First-principles data

- BaCaPBr in R3m: DFT-r2SCAN (remark: without LO-TO splitting) maximum zone-center phonon frequency (no LO-TO splitting) 246 cm^-1
- Nb3CrC4 in Pm-3m, +2% biaxial strain in the (001) plane: LDA (VWN) electronic density of states near the Fermi level (within about 0.2 eV) 0.409 states/eV per atom, spin polarisation near the Fermi level 8.13 %, maximum site-projected spin moment 1.944 μB
- GeSe2O6 in P2_1/c, (100) biaxial strain, ε_∥ = +1%, ε_⊥ = 0: PBEsol0 computed smallest direct gap 6.438 eV; vs measured: unstrained GeSe2O6 (P21/c): band gap 5.27 eV (powder, optical diffuse reflectance)
- Mn3Ir in Pm-3m: PBEsol+DMFT largest persistent d-electron local moment in the paramagnet 3.724 μB, largest instantaneous d-shell moment m_inst 3.859 μB
- Ir6Zn3ZrAl2 in Immm, -1.5% biaxial strain in the (100) plane: DFT-PBEsol lowest ω_opt(Γ) (< 0 if imaginary) 79.00 cm^-1
- Mg2Pd3Sn2 in R3m: r²SCAN+D3(BJ) E_f -0.66 eV per atom
- Mg2NiZn3 in R-3m: PET-OMat-S (machine-learned potential) E_f -0.25 eV per atom
- In2Te in R-3m, pressurized to 8 GPa: MACE-MPA-0 (machine-learned potential) lowest ω_opt(Γ) (< 0 if imaginary) 61.55 cm^-1
- GaTlF6 in R-3: optB88-vdW computed electronic band gap 2.70 eV
- CrAl3 in I4/mmm: HISS magnetic moment 0.00 μ_B/atom
- HfCuZn4 in P6/mmm: DFT-PBEsol elastic constant C33 192.6 GPa, elastic constant C44 14.61 GPa, direction-averaged Drude plasma frequency 5.740 eV, Drude plasma frequency for light polarized in the basal plane 4.948 eV, unscreened plasma frequency along c 7.062 eV, orientation-averaged ρλ product 10.86 10⁻¹⁶ Ω m²
- Pb2TiNbO6 in P4/mmm, biaxially strained by +2% in the (001) plane: DFT-HSE06 electronic density of states near the Fermi level (within about 0.2 eV) 0.216 states/eV per atom, strain energy per atom 11.25 meV/atom, average in-plane stress (tensile positive) 6.901 GPa
- Ba4Pd4TeSe3 in Imm2: DFT-r2SCAN average distance from Se to its 3 nearest neighbors 2.631 Å
- Sc2BiSe in R-3m: DFT-PBEsol (remark: without LO-TO splitting) maximum zone-center phonon frequency (no LO-TO splitting) 238 cm^-1
- Ga2Al2N3P in P3m1, +2.4% axial strain along [1-100] at fixed cross-section: HISS computed electronic band gap 0.00 eV
- MgCd3S2Se2 in R-3m: MACE-MPA-0 (machine-learned potential) mean atomic volume 21.5 Å³/atom
- TaVSi2Sb2 in P4mm: DFT-HSE06 electronic density of states near the Fermi level (within about 0.4 eV) 0.156 states/eV per atom
- Al5BiAs2Se3 in Pmm2: SevenNet-l3i5 (machine-learned potential) isotropic aggregate V_S 2.039 km s⁻¹, Debye characteristic temperature from elastic data 226.2 K
- TiMo2CN2 in P3m1: DFT-r2SCAN magnetic moment 0.09 μ_B/atom
- HfTi2S6 in P-31m, (0001) biaxial strain, ε_∥ = -1.5%, ε_⊥ = 0: r²SCAN+D3(BJ) lowest ω_opt(Γ) (< 0 if imaginary) 74.73 cm^-1
- SrCa2Ga4 in Immm, biaxially strained by +2.4% in the (001) plane: DFT-r2SCAN lowest ω_opt(Γ) (< 0 if imaginary) 66.91 cm^-1
- BiSbIn2O6 in Pmn2_1, +1% axial strain in the [001] direction: WC computed smallest direct gap 1.981 eV
- CaLu2Ru in P4/mmm: optB88-vdW E_f -0.29 eV per atom
- tetragonal lead titanate, [100], [001] shear strain component = +3.6%: PBE0-1/3 computed electronic band gap 4.37 eV